When triclinic C11H11CdN3O8 (P-1) is calculated with r2SCAN+rVV10, the second-order elastic constant C24 is 3.2 GPa, the second-order elastic constant C25 is -2.9 GPa, the second-order elastic constant C26 is -11.6 GPa, the second-order elastic constant C34 is 8.1 GPa, the second-order elastic constant C35 is -7.3 GPa and the second-order elastic constant C36 is -6.0 GPa.
We ran r2SCAN+U on trigonal CaSnVF6 (P-31c) and found that its electron effective mass m* is 0.87 mₑ.
When orthorhombic SrCa3Se4 (Cmmm) is calculated with r2SCAN+rVV10, the electron effective mass m* is 0.41 mₑ.
When rhombohedral Ag3Sc3HfTe8 (R-3m) is calculated with r2SCAN+rVV10, the energy separation between the two highest valence bands is 0.00 eV.
When TiF4 (C2/c) is calculated with r2SCAN+rVV10, the Ti 3d orbital occupancy per atom is 1.8, the occupied Ti 3d band centre relative to the VBM is -2.32 eV, the F 2p orbital occupancy per atom is 5.5 and the occupied F 2p band centre relative to the VBM is -1.39 eV.
We ran r2SCAN+rVV10 on CsRb2Ba2Br7 (Imm2) and found that its electron effective mass along a is 0.47 mₑ, its electron effective mass along [001] is 0.47 mₑ and its electron effective mass along [010] is 0.49 mₑ.
We ran DFT (r2SCAN) on orthorhombic Y3Mg2AgAu2In (Amm2) and found that its lightness (L*) is 81, its CIELAB red-green coordinate a* is -1, its color parameter b* is 5 and its CIELAB chroma is 5.
We ran DFT (r2SCAN) on Mg2IrSi (P63/mmc) and found that its real permittivity ε′ at 633 nm is 3.2 and its dielectric loss factor ε″ at 633 nm wavelength is 13.
When hexagonal Zn2InGaO5 (P6_3/mmc) is calculated with hybrid DFT (HSE06), the calculated lowest direct bandgap is 3.06 eV and the bandgap calculated with spin–orbit coupling (SOC) is 3.04 eV. In the lab, Zn2InGaO5 (P63/mmc) shows a band gap of 3.23 eV (powder, optical gap).
When tetragonal Sr7Sb3O2 (I4/mmm) is calculated with r2SCAN+rVV10, the average partial charge on strontium by Bader partitioning is 1.36 e, the average partial charge on antimony by Bader partitioning is -2.15 e and the average partial charge on oxygen by Bader partitioning is -1.54 e.
We ran DFT (r2SCAN) on rhombohedral CuCo2FeCr8S16 (R3m) and found that its incompressibility is 94 GPa.
When tetragonal MgSc4S5 (I4/m) is calculated with DFT (r2SCAN), the real permittivity ε′ at 633 nm is -4.5 and the dielectric loss factor ε″ at 633 nm wavelength is 2.3.